Calculations on α-AgGaO2 in R-3m, no. 166 with DFT-HSE06 yield a theoretical Eg (direct) of 3.42 eV and a theoretical band-gap energy (incl. SOC) of 2.01 eV. Measurements on it find a band gap of 2.5 eV (3-layer polytype, powder, diffuse reflectance). Measurements on AgGaO2 (Pna21) find a band gap of 2.19 eV (powder).
With DFT-HSE06, we obtain for K3Cu3Nb2S8 in C2/c, no. 15 a theoretical Eg (direct) of 3.01 eV and a theoretical band-gap energy (incl. SOC) of 2.85 eV.
Calculations on TlMnMoF6 in P-31c, no. 163 with r²SCAN+U yield a theoretical Eg (direct) of 3.91 eV and a theoretical band-gap energy (incl. SOC) of 3.62 eV.
With DFT-HSE06, we obtain for RbEuIrH6 in F-43m, no. 216 a theoretical Eg (direct) of 2.73 eV and a theoretical band-gap energy (incl. SOC) of 2.45 eV.
Calculations on TlSn(SO4)2 in R-3 with DFT-HSE06 yield a theoretical Eg (direct) of 1.41 eV and a theoretical band-gap energy (incl. SOC) of 1.37 eV.
With r²SCAN+rVV10, we obtain for Ag2HgCl6 in P21/c a theoretical Eg (direct) of 0.26 eV and a theoretical band-gap energy (incl. SOC) of 0.23 eV.
Calculations on CsMo(SO4)2 in P-3, no. 147 with DFT-HSE06 yield a theoretical Eg (direct) of 4.75 eV.
With DFT-HSE06, we obtain for Pb2HgS2I2 in C2/m a theoretical Eg (direct) of 2.95 eV, a theoretical band-gap energy (incl. SOC) of 2.42 eV and a theoretical spin-orbit-corrected direct band-gap energy of 2.51 eV.